Computed values

Within r2SCAN+rVV10, CsMn2CuSb2 in I4mm is found to have a crystal density of 5.83 g cm⁻³, an atomisation energy per atom of 3.18 eV/atom and a Fermi-level density of states of 0.311 per eV per atom. Within r2SCAN, AcFe2Si2 in I4/mmm is found to have a crystal density of 7.14 g cm⁻³, a signed distance to the hull of all other phases (positive above) of 22 meV atom⁻¹, an atomisation energy per atom of 4.82 eV/atom and a Fermi-level density of states of 0.59 per eV per atom. Measurements on TlF3 (Pnma) find a volume of 12.25 Å³/atom (diffraction). Within r2SCAN+rVV10, thallium trifluoride in I-4 is found to have a mean atomic volume of 11.9 Å3/atom. Zr6Ta2C7 in Fm-3m was studied in r2SCAN, where its mean atomic volume equals 13.2 Å3/atom. Within r2SCAN0, potassium lanthanum fluoride in Pnma is found to have a net magnetization of 0.00 μB/atom. Within r2SCAN, potassium chromite in P63/mmc is found to have a net magnetization of 0.00 μB/atom. Pd3Bi2S2 in R-3m was studied in r2SCAN, where its mean atomic volume equals 20.9 Å3/atom. Experiment gives Bi2S3 (Pnma) a smallest direct gap of 1.7 eV (electrodeposited film). Experiment gives Bi2S3 (bismuthinite, Pnma) a density of 6.78 g/cm³. Experiment gives Bi2S3 (orthorhombic, Pnma) a band gap of 1.3 eV. bismuth(III) sulfide in P-3m1 was studied in r2SCANh, where its calculated lowest direct bandgap equals 1.70 eV, its calculated fundamental gap including spin–orbit effects equals 1.05 eV, its crystal density equals 6.23 g cm⁻³ and its signed distance to the hull of all other phases (positive above) equals 33 meV atom⁻¹. Cs2TcMnAs2 in Pccm was studied in r2SCAN+rVV10, where its mean atomic volume equals 27.6 Å3/atom. Measurements on Rb0.25K0.75Cl (alloy, rock salt, Fm-3m) find a density of 2.218 g/cm³ (300 K, X-ray density). Within r2SCAN+rVV10, ordered Rb0.25K0.75Cl in Pm-3m is found to have a crystal density of 2.26 g cm⁻³, a signed distance to the hull of all other phases (positive above) of 10 meV atom⁻¹ and an atomisation energy per atom of 3.38 eV/atom. Within PBE, chromium trifluoride in Pm-3m is found to have a mean atomic volume of 14.1 Å3/atom. Na2PdBr4 in P21/c was studied in r2SCAN+rVV10, where its ΔH_f equals -1.17 eV/atom. Within r2SCANh, NaV2O4 in Pnma is found to have a calculated E_g of 0.00 eV. Within r2SCAN+rVV10, Tl2PbZrS4 in C2/c is found to have a net magnetization of 0.00 μB/atom. KYb(CO3)2 in C2/c was studied in r2SCAN (remark: the magnetic order is undecided), where its largest atom-resolved magnetic moment equals 0.91 Bohr magnetons, its μ_0M equals 0.09 T and its FM stabilisation energy against the most favourable competing order equals 0.0 meV per magnetic atom. Mo2Cr4Mn5 in R-3m was studied in PBEsol, where its crystal density equals 8.75 g cm⁻³ and its Fermi-level density of states equals 1.28 per eV per atom. cobalt pyroborate in P-1 was studied in r2SCAN, where its calculated E_g equals 1.49 eV. Within r2SCAN, Li2GeWO6 in R3 is found to have a ΔH_f of -2.17 eV/atom. zirconium nitride bromide in Pmmn was studied in rev-vdW-DF2, where its net magnetization equals 0.00 μB/atom. RbCrS2 in R-3m was studied in r2SCAN, where its crystal density equals 3.87 g cm⁻³, its signed distance to the hull of all other phases (positive above) equals -23 meV atom⁻¹ and its atomisation energy per atom equals 3.75 eV/atom. Within r2SCAN, SrFe2N3 in Cmc21 is found to have a mean atomic volume of 13.1 Å3/atom. RbNaTe3 in Cmc21 was studied in r2SCAN+rVV10, where its mean atomic volume equals 35.5 Å3/atom. Within r2SCAN, CuCrO(PO4) in C2/c is found to have a calculated lowest direct bandgap of 0.99 eV. indium oxybromide in Pmmn was studied in PBE, where its ΔH_f equals -1.25 eV/atom. K2AuBi in Cmcm was studied in HSE06, where its calculated lowest direct bandgap equals 1.58 eV. Measurements on SnTe (Fm-3m) find a density of 6.45 g/cm³ (298 K). Within rev-vdW-DF2, tin(II) telluride in Pnma is found to have a crystal density of 6.38 g cm⁻³ and a signed distance to the hull of all other phases (positive above) of 26 meV atom⁻¹. CaCo2Si2 in I4/mmm was studied in r2SCAN, where its crystal density equals 4.81 g cm⁻³, its signed distance to the hull of all other phases (positive above) equals -48 meV atom⁻¹, its atomisation energy per atom equals 4.72 eV/atom and its Fermi-level density of states equals 0.32 per eV per atom. Within PBE, YRhP in P-62m is found to have a ΔH_f of -1.25 eV/atom. Within RPBE against the same mixture, MgRh2H6 in I4/mmm (compare: mixture) is found to have a RPBE formation energy with respect to the mixture of competing phases of 80 meV atom⁻¹. Cs3ScCl6 in P21/c (start: r²SCAN) was studied in G0W0 from r2SCAN, where its minimum direct G0W0 band gap (r2SCAN starting point) equals 7.82 eV and its direct QP gap minus fundamental QP gap (G_0W_0 from r2SCAN) equals 0.10 eV. Within r2SCAN+rVV10, CsYbBr3 in Pm-3m is found to have a crystal density of 5.02 g cm⁻³, a signed distance to the hull of all other phases (positive above) of -27 meV atom⁻¹ and an atomisation energy per atom of 3.67 eV/atom. Ce3Mn2Ta2O12 in P1 was studied in PBE, where its ΔH_f equals -2.76 eV/atom.